Calculated properties

formula; space group; system; functional; result; lab value
AlLu4Mg3; P4/mmm, No. 123; on the lattice of Mg3Sc4Al; DFT (r2SCAN); "elastic constant C33 93.73 GPa; elastic constant C44 78.78 GPa; Poisson's ratio (Hill average) 0.261; longitudinal speed of sound in a polycrystal 4.161 km/s; transverse speed of sound in a polycrystal 2.367 km/s; elastic Debye temperature 278.8 K"; -
LiMgSrSi2; P42/mmc, No. 131; -; DFT-PBEsol; "elastic constant C33 98.56 GPa; elastic constant C44 49.95 GPa; Poisson's ratio (Hill average) 0.192; longitudinal speed of sound in a polycrystal 6.073 km/s; transverse speed of sound in a polycrystal 3.750 km/s; elastic Debye temperature 445.3 K"; -
Bi2PbO6; P-31m, No. 162; -; WC; "elastic constant C33 70.11 GPa; elastic constant C44 35.40 GPa; Poisson's ratio (Hill average) 0.311; longitudinal speed of sound in a polycrystal 3.879 km/s; transverse speed of sound in a polycrystal 2.030 km/s; elastic Debye temperature 266.9 K"; -
Al2Zn2S2Se3; P-3m1, No. 164; -; DFT (LDA); "elastic constant C33 78.04 GPa; elastic constant C44 15.69 GPa; Poisson's ratio (Hill average) 0.295"; -
delafossite silver indium oxide; R-3m, No. 166; -; DFT (LDA); "elastic constant C33 354.1 GPa; elastic constant C44 7.16 GPa; Poisson's ratio (Hill average) 0.402"; -
CoVGe; P4/nmm, No. 129; -; WC; "elastic constant C33 283.9 GPa; elastic constant C44 30.33 GPa; Poisson's ratio (Hill average) 0.353; longitudinal speed of sound in a polycrystal 5.801 km/s; transverse speed of sound in a polycrystal 2.766 km/s; elastic Debye temperature 381.8 K"; -
Li2CsBr3; P-4m2, No. 115; -; hybrid DFT (HSE06); "elastic constant C33 23.75 GPa; elastic constant C44 11.01 GPa; Poisson's ratio (Hill average) 0.289; longitudinal speed of sound in a polycrystal 2.866 km/s; transverse speed of sound in a polycrystal 1.562 km/s; elastic Debye temperature 166.3 K"; -
Ga5InFe2Lu8; I4/mmm, No. 139; -; DFT-PBEsol; "elastic constant C33 109.0 GPa; elastic constant C44 59.38 GPa; Poisson's ratio (Hill average) 0.265; longitudinal speed of sound in a polycrystal 3.746 km/s; transverse speed of sound in a polycrystal 2.117 km/s; elastic Debye temperature 259.3 K"; -
Z-phase CrNbN; -; -; DFT (r2SCAN); "elastic constant C33 502.6 GPa; elastic constant C44 130.5 GPa; Poisson's ratio (Hill average) 0.253; longitudinal speed of sound in a polycrystal 8.218 km/s; transverse speed of sound in a polycrystal 4.726 km/s; elastic Debye temperature 700.5 K"; -
InAlPt2Ta2; P-4m2, No. 115; -; hybrid DFT (HSE06); "elastic constant C33 276.8 GPa; elastic constant C44 98.82 GPa; Poisson's ratio (Hill average) 0.300; longitudinal speed of sound in a polycrystal 4.812 km/s; transverse speed of sound in a polycrystal 2.573 km/s; elastic Debye temperature 320.2 K"; -
TaNb2WCo8; P3m1; -; DFT (r2SCAN); "elastic constant C33 466.9 GPa; elastic constant C44 79.87 GPa; Poisson's ratio (Hill average) 0.316; longitudinal speed of sound in a polycrystal 6.058 km/s; transverse speed of sound in a polycrystal 3.144 km/s; elastic Debye temperature 454.9 K"; -
AlScAgLiS4; I-4, No. 82; on the lattice of LiAgAlGaS4; hybrid DFT (HSE06); "elastic constant C33 65.57 GPa; elastic constant C44 18.83 GPa; Poisson's ratio (Hill average) 0.400; longitudinal speed of sound in a polycrystal 5.077 km/s; transverse speed of sound in a polycrystal 2.075 km/s; elastic Debye temperature 254.4 K"; -
zinc telluride; P6422, No. 181; -; DFT-PBEsol; "elastic constant C33 95.08 GPa; elastic constant C44 31.83 GPa; Poisson's ratio (Hill average) 0.278; longitudinal speed of sound in a polycrystal 3.853 km/s; transverse speed of sound in a polycrystal 2.137 km/s; elastic Debye temperature 241.9 K"; ZnTe (F-43m): Poisson's ratio 0.3 (isotropic average of measured elastic constants), longitudinal speed of sound 3.8 km/s (298 K), Debye temperature 222 K
Os4CuV5; P4/mmm, No. 123; -; DFT-PBEsol; "elastic constant C33 320.5 GPa; elastic constant C44 135.2 GPa; Poisson's ratio (Hill average) 0.341; longitudinal speed of sound in a polycrystal 5.511 km/s; transverse speed of sound in a polycrystal 2.710 km/s; elastic Debye temperature 384.0 K"; -
Pt3SrB; P4mm, No. 99; -; DFT-PBEsol; "elastic constant C33 230.9 GPa; elastic constant C44 37.84 GPa; Poisson's ratio (Hill average) 0.362; longitudinal speed of sound in a polycrystal 4.075 km/s; transverse speed of sound in a polycrystal 1.896 km/s; elastic Debye temperature 251.5 K"; -
Cs3Cl2Br; P-6m2, No. 187; -; DFT-PBEsol; "elastic constant C33 27.75 GPa; elastic constant C44 8.27 GPa; Poisson's ratio (Hill average) 0.317; longitudinal speed of sound in a polycrystal 2.439 km/s; transverse speed of sound in a polycrystal 1.262 km/s; elastic Debye temperature 120.5 K"; -